Computed values

trigonal Sn₂GeSeTe₂ (#164) (+1.6% (0001) biaxial strain) was studied in PET-OMAD-S (machine-learned potential), where its energy relative to the unstrained cell equals 2.145 meV/atom and its mean in-plane stress, positive in tension equals 0.805 GPa.
Within r2SCAN+D3(BJ), hexagonal Mo₃TiS₈ (#187) is found to have a volume of 18.1 Å³ per atom.
Experimentally, SnO2 (P42/mnm) has a band gap of 3.7 eV (rutile, 0 K). rutile SnO2 (P42/mnm) was studied in DFT-PBE, where its calculated smallest direct gap equals 1.228 eV.
When unstrained AlAsO4 (trigonal, P3121) is measured, the refractive index is 1.596 (at 589.6 nm). AlAsO4 (I-4) (-2% uniaxial strain along [001]) was studied in DFT-PBEsol, where its lowest optical phonon at the zone centre (negative if imaginary) equals 137.0 cm⁻¹, its mean electronic relative permittivity equals 2.448, its long-wavelength refractive index (mean over directions) equals 1.565 and its birefringence (extraordinary less ordinary index) equals 0.003.
monoclinic Ag₂CuO₃ (#15) was studied in MACE-MPA-0 (machine-learned potential), where its lowest optical phonon at the zone centre (negative if imaginary) equals 68.14 cm⁻¹.
Nb2CN (P4/nmm) (+1.5% uniaxial strain along [001]) was studied in DFT-PBE, where its density of states within about 0.2 eV of the Fermi level equals 0.437 states/eV per atom, its energy relative to the unstrained cell equals 3.996 meV/atom and its uniaxial stress, positive in tension equals 7.781 GPa.
triclinic TaVMoO₈ (#1) (100% unlike-species pairs, P1 ordering) was studied in DFT-PBEsol, where its hole mass (harmonic mean over directions) equals 1.790 m_e and its energy relative to the Cm order equals 3.867 meV/atom.
Within MACE-MPA-0 (machine-learned potential), Zr8O13 (R-3) is found to have a volume of 14.6 Å³ per atom.
Within DFT-PBE, cubic perovskite CsMgF₃ is found to have a lattice constant a of 4.251 Å, a density of 4.631 g/cm³ and a mean distance to the nearest neighbour of 2.302 Å.
trigonal SiSSe (#156) (sheared by +0.75% between the [1-100] and [0001] axes) was studied in DFT (LDA), where its calculated band gap equals 0.49 eV.
monoclinic Sn₅Ge₃Si₂ (#8) was studied in GFN1-xTB (tight binding), where its lowest optical phonon at the zone centre (negative if imaginary) equals 33.48 cm⁻¹.
monoclinic Ga₅AlSbAs₅ (#6) was studied in DFT-PBE, where its mean distance from the Sb site to its 4 nearest neighbours equals 2.630 Å.
trigonal InGaPAs (#156) was studied in DFT (LDA), where its lowest optical phonon at the zone centre (negative if imaginary) equals 51.41 cm⁻¹.
Within MACE-MPA-0 (machine-learned potential), GaCrO3 (R3c) is found to have a bulk modulus of 205 GPa.
Within GFN1-xTB (tight binding), 2H-NbS₂ (external pressure of 8 GPa) is found to have a lowest optical phonon at the zone centre (negative if imaginary) of -35.60 cm⁻¹.
Within DFT-PBEsol, cubic SrIr₂ (#227) is found to have a volume of 18.6 Å³ per atom.
A 2D sheet of GaHO₂ was studied in PBEsol+D4 (remark: without LO-TO splitting), where its top optical phonon equals 1452 cm⁻¹.
As measured, Ti2Pd3 (Cmcm) has a volume of 15.33 Å³/atom (diffraction). Within DFT-PBE, orthorhombic Ti₂Pd₃ (#63) is found to have a volume of 15.7 Å³ per atom.
B2 LuAg was studied in vdW-DF-cx, where its volume equals 21.5 Å³ per atom.
Within DFT-PBEsol, NbSnS2 (P63/mmc) (at 1.5 GPa) (remark: doubtful) is found to have a density of states within about 0.2 eV of the Fermi level of 0.314 states/eV per atom.
Within PBE+D3(BJ), tetragonal SnO (+3.6% (001) biaxial strain) is found to have an energy relative to the unstrained cell of 20.69 meV/atom and a mean in-plane stress, positive in tension of 5.183 GPa.
SnSiC2 (P63mc) was studied in DFT-r2SCAN, where its volume equals 13.2 Å³ per atom.
A 2D sheet of WTe₂ (biaxial strain ε_∥ = -0.8%) was studied in DFT-PBE, where its energy relative to the unstrained cell equals 1.730 meV/atom and its mean in-plane stress, positive in tension equals -0.865 N/m.
Within PBEsol+D3(BJ)+SOC, a 2D sheet of CdI₂ is found to have an electron affinity of 3.39 eV.
Within MEAM (force field), orthorhombic Mn₂CoNi (#47) is found to have a volume of 11.5 Å³ per atom.
Fe3Pt2Pd3Ag4 (P2/m) was studied in EAM (force field) (remark: not the ground state), where its shear modulus (Hill average) equals 57.77 GPa and its Young's modulus (Hill average) equals 155.9 GPa.
Within DFT-PBE, rhombohedral W₆Mo (#148) (+4.5% (0001) biaxial strain) (remark: doubtful) is found to have a density of states within about 0.2 eV of the Fermi level of 0.470 states/eV per atom.
Within r2SCAN0, RbZn2AsSe (I-4m2) is found to have a calculated band gap of 1.33 eV.
Within r2SCANh, monoclinic SnCl₄ (#13) is found to have a calculated band gap of 3.55 eV.
Experimentally, unstrained Ba2LaNbO6 (C2/m) has a volume of 15.61 Å³/atom (300 K, diffraction). Within PET-OMAD-S+D3(BJ) (machine-learned potential), monoclinic Ba₂LaNbO₆ (#12) (-2% (100) biaxial strain) is found to have a volume of 15.4 Å³ per atom.
layered Li₂MnO₃ (#12) (+3% biaxial (001) strain at constant perpendicular cell length) was studied in MACE-MPA-0 (machine-learned potential), where its energy relative to the unstrained cell equals 16.70 meV/atom and its mean in-plane stress, positive in tension equals 9.488 GPa.
orthorhombic Ga₃PAsSb (#44) was studied in DFT-PBE (remark: doubtful: the gap is so narrow that the bands may be crossed or inverted), where its calculated band gap equals 0.06 eV.